When a hexagonal UCuGe(11-20) slab (P-6m2) (slab thickness = 8.2 Å) is calculated with PBEsol, the calculated band gap is 0.00 eV. When BaSrTaNbO6 (F-43m) is calculated with PBEsol, the refractive index at 193 nm is 1.813. We ran PBEsol on tetragonal AgBi3Te4 (I4/mmm) and found that its energy of formation is -0.08 eV per atom. When tetragonal Ta4BP (I422) is calculated with SCAN+rVV10 (remark: doubtful: it includes the strain energy of another functional's geometry), the energy of mixing from Ta2B and Ta2P in the I4/mcm structure is -25.48 meV/atom. We ran PBEsol on a hexagonal Sc8Te(10-10) slab (P-62m) (slab thickness = 21.7 Å) and found that its work function is 3.38 eV. We ran r2SCAN on IrAu2Zn5 (C2/m) and found that its density of states within about 0.4 eV of the Fermi level is 0.269 states/eV per atom. We ran DD-r2SCANH on the K_Li defect in antifluorite Li2O (sublattice concentration 1/32) and found that its calculated widest gap near the Fermi level is 8.800 eV and its calculated gap between filled and empty levels is 8.800 eV. As measured, undoped Li2O (Fm-3m) has a band gap of 8.0 eV. We ran optB88-vdW on the Hf_Zr (q = 0) defect in trigonal ordered Hf0.5Zr0.5SeTe (P-3m1) (48-atom cell, μ_i = μ_i(pure element)) (remark: doubtful: it includes the strain energy of another functional's geometry) and found that its defect formation energy is 0.06 eV. We ran PBEsol on the (010) surface of Ba2Ag (Pnma) (7.1 Å film) and found that its surface energy is 0.45 J/m². We ran SCAN+rVV10 on rhombohedral ordered Mg0.25Cd0.75S0.25Te0.75 (R3m) and found that its mean electron mass is 0.13 electron masses. When tetragonal CaCo2P2 (P4/nmm) is calculated with BEEF-vdW, the density of states within about 0.2 eV of the Fermi level is 0.584 states/eV per atom. When the O_F defect in rhombohedral ordered Sr0.5Ca0.5F (R-3m) (O doping level: 25%) is calculated with r2SCAN (remark: doubtful: the average over energy may be far from the value at the Fermi level itself, and can even change the other way), the density of states within about 0.4 eV of the Fermi level is 0.248 states/eV per atom. When monoclinic AgHg2GaS2Se2 (Cm) is calculated with PBEsol, the energy of formation is -0.27 eV per atom. When orthorhombic Ni3Fe3Cu2 (Cmmm) is calculated with PBEsol (remark: doubtful: the cell and its end members may not have kept one structure), the energy of mixing from Ni3Cu5 and Ni3Fe5 in the Cmmm structure is 33.23 meV/atom. When tetragonal Mg3Y2Sc (P4/mmm) is calculated with PET-OMAD-S (machine-learned potential), the energy of formation is -0.07 eV per atom. When rhombohedral Sc2N (R-3m) is calculated with SevenNet-0 (machine-learned potential), the shear modulus (Hill average) is 48.67 GPa, the Young's modulus (Hill average) is 132.0 GPa, the elastic constant C11 is 342.8 GPa, the elastic constant C12 is 192.8 GPa, the elastic constant C13 is 87.22 GPa and the elastic constant C33 is 147.9 GPa.